crystal	space group	system	theory	remark	result	observed
CrB (chromium boride)	P6_3/mmc, No. 194	-	vdW-DF-cx	-	volume 9.0 Å³ per atom	CrB (Cmcm): volume = 8.50 Å³/atom (diffraction)
SnFBr	P21/m	-	rVV10	-	electron effective mass m* 0.29 m_e	-
Na2S3Si	C2/m, No. 12	-	HSE	-	calculated smallest valence-to-conduction band gap at the same k-point 3.664 eV	-
YPdAl5 intermetallic	P4/mmm, No. 123	+1% uniaxial strain along [100]	GGA-PBEsol	-	volume 18.1 Å³ per atom	-
Co4Ni3Cu	P2/m	-2% uniaxial strain along [010]	GGA-PBEsol	-	first-shell Ni bond distance (max.) 2.495 Å; mean lateral strain ε_lat 0.542 %	-
Mn2FeSi (manganese iron silicide)	P4/mmm, No. 123	-	r²SCAN	doubtful: it relaxed to a cell whose proportions differ from the given one's by over 8%	net magnetic moment μ 2.01 μB per atom	-
MgY2Pd3 intermetallic	P4/mmm, No. 123	-	GGA-PBEsol	without LO-TO splitting	highest Γ-point phonon frequency 265 cm⁻¹	-
Mg2CdZnO4 (magnesium cadmium zinc oxide)	Pm, No. 6	+1.6% uniaxial strain along [100], other dimensions held	HSE06@PBE	-	calculated band gap 2.91 eV	-
Mo3S4Se2	Cm	-	DFT-LDA	doubtful: it includes the strain energy of another functional's geometry	formation energy per atom -0.98 eV atom⁻¹	-
InSc3N4	R3m	+3.6% biaxial strain in the (0001) plane	SevenNet-l3i5 (machine-learned potential)	-	volume 15.6 Å³ per atom	-
MgBeMn2Te4	Cm	-	GGA-PBEsol	-	shortest bond length from Mg to its first coordination sphere 2.720 Å; first-shell Mg bond distance (max.) 2.796 Å	-
MgMnZn intermetallic	P4/nmm, No. 129	-	PET-OMat-S (machine-learned potential)	doubtful: it relaxed to a cell whose proportions differ from the given one's by over 8%	second-order elastic constant C44 45.49 GPa; Poisson's ratio (Hill) 0.278; speed of sound (longitudinal, polycrystalline) 4.413 km/s; transverse sound velocity vt of the polycrystalline aggregate 2.449 km/s; θD^el 322.2 K	-
EuFLiTe	P4/nmm, No. 129	-	GGA-PBEsol	-	second-order elastic constant C44 33.40 GPa; largest atomic spin magnetic moment 6.774 μ_B; Poisson's ratio (Hill) 0.247; speed of sound (longitudinal, polycrystalline) 3.610 km/s; transverse sound velocity vt of the polycrystalline aggregate 2.093 km/s; θD^el 251.9 K	-
Ba2F2HgSe2	P-4m2, No. 115	-	GGA-PBEsol	-	θD^el 219.4 K	-
ordered TiIn0.8Ga0.2	P4/mmm, No. 123	-	DFT-LDA	-	DOS within ~0.2 eV of EF 0.872 states/eV per atom	-
Hf3NbC2Si2	P-3m1	P-3m1 order with 17% unlike pairs	PET-MAD-S 1.6 (machine-learned potential)	-	Hill shear modulus 87.38 GPa; VRH-averaged elastic modulus E 221.8 GPa; maximum phonon frequency at Γ (simulation cell) 573.2 cm⁻¹; relative energy vs. P3m1 ordering 0.852 meV atom⁻¹; Poisson's ratio (Hill) 0.269; speed of sound (longitudinal, polycrystalline) 5.318 km/s	-
Nb2IrGe2 (niobium iridium germanide)	P4/mbm, No. 127	-	GGA-PBEsol	-	formation energy per atom -0.40 eV atom⁻¹	-
Cu4CoSn2S7 (copper cobalt tin sulfide)	C2, No. 5	-	r²SCAN	not the ground state; doubtful: the gap is so narrow that the bands may be inverted	electron effective mass m* 0.07 m_e	-
Ca2SnO4 (calcium tin oxide)	I4/mmm, No. 139	-	MGGAC	-	electron effective mass m* 0.38 m_e	-
BaAgN	C2/c	-1.2% uniaxial strain along [010]	PET-MAD-S 1.6 (machine-learned potential)	-	volume 22.6 Å³ per atom	-
TlSbF6	R-3m	started as R-3m	HSE	-	cell length a 7.893 Å; c lattice constant 8.042 Å; theoretical density 5.053 g cm⁻³; mean nearest-neighbour (NN) spacing 2.040 Å; shortest Tl nearest-neighbor distance 3.031 Å	-
TiNb4N5 (titanium niobium nitride)	C2/m, No. 12	-	SCAN	-	DOS within ~0.2 eV of EF 0.409 states/eV per atom	-
BeMg7S6Se2	P3m1, No. 156	-	PET-MAD-S 1.6 (machine-learned potential)	-	incompressibility 57 GPa	-
ordered Si0.5Ge0.5O2	P2_1/c, No. 14	-	r²SCAN	-	volume 8.5 Å³ per atom	-